## tetragonal Rb$_2$NaLuF$_6$ in I4/m
DFT-r2SCAN results
static dielectric constant: 8.8

## M-type yttrium orthotantalate, +1% axial strain in the [100] direction
PBE0 results
remark: without LO-TO splitting
highest Γ-point phonon frequency: 828 cm⁻¹
lab value: unstrained YTaO4 (C2/c): highest zone-centre phonon 825 cm⁻¹ (powder, Raman at room temperature)

## hexagonal ScAl$_2$N$_3$ in P$\bar{6}$m2, +1.5% axial strain in the [1$\bar{1}$00] direction
DSH results
computed electronic band gap: 4.01 eV

## trigonal SrBi$_2$O$_6$ in P$\bar{3}$1m
DFT-r2SCAN results
softest optical mode frequency at q = 0 (negative if unstable): 83.91 cm⁻¹
directionally averaged lattice thermal conductivity κ$_L$ at room temperature: 5.896 W/mK
κ$_L$ (⊥ c, 300 K): 7.058 W/mK
c-axis component of the lattice thermal conductivity tensor at room temperature: 3.570 W/mK
average κ$_L$ at room temperature (isotopically pure): 5.904 W/mK

## tetragonal B$_2$CSe in I$\bar{4}$2d
DFT-r2SCAN results
remark: without LO-TO splitting
highest Γ-point phonon frequency: 965 cm⁻¹

## monoclinic SrRu$_2$S$_4$O$_2$ in C2
MACE-MPA-0 (machine-learned potential) results
remark: doubtful: it relaxed to a cell whose proportions differ from the given one's by over 8%
V/N: 19.2 A^3/atom

## Sr2SbBr in I41/amd
DFT (LDA) results
computed electronic band gap: 0.56 eV

## tetragonal Mg$_2$PbGeAs$_4$ in I$\bar{4}$
mTASK results
harmonic average of the effective mass of holes over crystal directions: 0.291 mₑ

## Ge2STe in R3m, at 2 GPa
DFT-HSE06 results
computed electronic band gap: 0.70 eV

## Mg2Cd2Te3S in Pm
DFT-HSE06 results
remark: doubtful: it includes the strain energy of another functional's geometry
heat of formation: -0.83 eV per atom

## trigonal CaScLi$_2$Ga$_2$ in P$\bar{3}$m1, under biaxial strain of +1.5% in the (0001) plane
DFT-r2SCAN results
V/N: 21.2 A^3/atom

## tetragonal NbPt in P4/mmm
DFT-r2SCAN results
V/N: 16.2 A^3/atom

## trigonal NaInZrF$_6$ in P312, keeping the NaInTiF$_6$ lattice
DFT-r2SCAN results
nearest-neighbor distance averaged over all atoms: 2.110 Å
⟨d$_{NN}$⟩ (Zr site, 6-fold coordination): 2.012 Å

## SrBaAsCl in R3m
TASK results
remark: doubtful
harmonic average of the effective mass of holes over crystal directions: 1.177 mₑ

## orthorhombic HfTiGe in Ima2
DFT-HSE06 results
computed electronic band gap: 0.00 eV

## monoclinic InGa$_3$SbAs$_3$ in Pm
DFT-r2SCAN results
softest optical mode frequency at q = 0 (negative if unstable): 45.97 cm⁻¹

## tetragonal MgCd$_2$Be$_2$Te$_5$ in I$\bar{4}$m2, +2.25% [001]/[110] shear strain
DFT-r2SCAN results
softest optical mode frequency at q = 0 (negative if unstable): 31.46 cm⁻¹
mean electronic dielectric constant ε$_∞$: 6.726
zero-frequency electronic refractive index (directional average): 2.593

## LaZnPb in P63mc
DFT-PBEsol results
elastic constant C$_{33}$: 52.79 GPa
elastic constant C$_{44}$: 48.46 GPa
Poisson's ratio (Voigt–Reuss–Hill average): 0.297
longitudinal sound speed in the polycrystalline material: 3.228 km/s
transverse sound velocity v$_t$ of the polycrystalline aggregate: 1.736 km/s
Debye temperature from elastic constants: 195.6 K

## tetragonal GeSi$_7$ in I$\bar{4}$2m, under biaxial strain of +2% in the (001) plane
PBEsol on HSE06 bands with spin–orbit coupling results
remark: doubtful
isotropically averaged electron mobility μ$_e$ at room temperature: 2078 cm² V⁻¹ s⁻¹
mean mobility of electrons parallel to the strained plane at room temperature: 2887 cm² V⁻¹ s⁻¹
electron mobility μ$_e$ normal to the strain plane at room temperature: 461.0 cm² V⁻¹ s⁻¹
Tr(μ$_h$)/3 at room temperature: 6032 cm² V⁻¹ s⁻¹
300 K average hole mobility in the plane of the applied strain: 5528 cm² V⁻¹ s⁻¹
μ$_h$ (300 K, perpendicular to the strained plane): 7038 cm² V⁻¹ s⁻¹

## tetragonal TaMo$_4$ in I4/mmm
rev-vdW-DF2 results
electronic DOS in a window of about ±0.4 eV centered on the Fermi energy: 0.512 states/eV per atom

## tetragonal BaCu$_2$BP in I4mm, keeping the BaIr$_2$BP lattice
HISS results
electronic DOS in a window of about ±0.2 eV centered on the Fermi energy: 0.323 states/eV per atom

## monoclinic In$_3$TeS$_2$ in C2/m
r²SCAN+D3(BJ) results
harmonic average of the effective mass of holes over crystal directions: 0.294 mₑ
frequency of the highest optical mode at Γ in the computed cell: 297.3 cm⁻¹
enthalpy of mixing ΔH$_{mix}$ from the R$\bar{3}$m end members InTe and InS: 12.56 meV per atom

## trigonal Hf$_2$SnS$_3$Se$_3$ in P3m1
vdW-DF3-opt2 results
computed electronic band gap: 0.15 eV

## monoclinic K$_2$NiF$_2$Br$_2$ in C2/m
DFT-PBEsol results
softest optical mode frequency at q = 0 (negative if unstable): 68.31 cm⁻¹